Computed values

crystal; space group; method; volume per atom [Å³/atom]; experiment
ZnCd3Se2STe; Pm; Stillinger-Weber (force field); 27.0; -
LiNiOS; P3m1; PBEsol; 11.1; -
B4AlSb2As3; Imm2; PBE; 17.5; -
PbSiGe10; P1; RPBE; 23.1; -
W4As4I3Br; Pm; rev-vdW-DF2; 22.6; -
L12 Fe3Ni; Pm-3m; MACE-MPA-0 (machine-learned potential); 11.6; -
PtBiTe; P213; PBE; 25.8; -
ordered SnS0.4Se0.6; R-3m; PBE; 26.7; -
rutile ZnF2; -; PET-MAD-S 1.6+D3(BJ) (machine-learned potential); 11.4; volume = 11.56 Å³/atom (diffraction)
InTe; P-6m2; PBE+D3(BJ); 35.2; InTe (Fm-3m): volume = 29.22 Å³/atom (diffraction)
GaInO3; R32; MACE-MPA-0 (machine-learned potential); 11.6; GaInO3 (P63/mmc): volume = 11.42 Å³/atom (diffraction)
ordered AlAs0.5Sb0.5; P3m1; PBEsol; 26.0; -
L12 PdPt3; -; WC; 15.0; -
CsAlS2; Fd-3m; LDA; 31.4; -
Ga2CS; R3m; PBEsol; 16.3; -
TaNbSe3; P21/m; PET-MAD-S 1.6 (machine-learned potential); 20.7; -